Computed values

formula; symmetry; theory; result; lab value
InGaSe2; R3m, rhombohedral; r2SCAN+rVV10; volume 26.9 Å³/atom; -
Ag3IrNb2S6; R-3m, rhombohedral; r2SCAN+rVV10; energy of formation -0.74 eV/atom; -
ZnAsP; I2_12_12_1, orthorhombic; HSE06; "calculated least direct gap 2.17 eV; density 4.70 g/cm³; energy above competing phases 101 meV/atom"; -
YAcBr6; P-6, hexagonal; r2SCAN+rVV10; energy of formation -2.22 eV/atom; -
PdCuH; P4/mmm; PBEsol; net moment 0.00 μB/atom; -
YbNiSb; F-43m; r²SCAN; volume 21.0 Å³/atom; volume 20.23 Å³/atom (diffraction)
Zr2Pd2InSb; I-42d; vdW-DF3-opt2; net moment 0.00 μB/atom; -
K2SnTe3; Cmc2_1, orthorhombic; r2SCAN+rVV10; "density 3.96 g/cm³; cohesive energy 2.86 eV/atom"; -
Mg5Rh8As3; Pm-3m, cubic; PBEsol, Reuss's bound at 300 K; Reuss bulk modulus at 300 K by PBEsol 147.9 GPa; -
VCr2C2; Cmcm, orthorhombic; r²SCAN; volume 9.6 Å³/atom; volume 9.27 Å³/atom (diffraction)
Rb4WRe2O12; C2; r²SCAN; "electronic permittivity 2.43; lowest optical vibration at Γ 12 cm⁻¹; highest vibration at Γ, with the longitudinal shift 1004 cm⁻¹"; -
SiHI; P2_1/m, monoclinic; r2SCAN+D4; "density 3.16 g/cm³; energy above competing phases 61 meV/atom"; -